First-principles data

Calculations on AlIn$_2$As$_2$Sb (P3m1) with GGA-PBEsol yield an energy of formation of -0.18 eV per atom. Calculations on HgF2 (Fm-3m) with PET-OMAD-S (machine-learned potential) yield a volume of 14.1 Å³ per atom. In experiments on it, the volume is 14.17 Å³/atom (diffraction).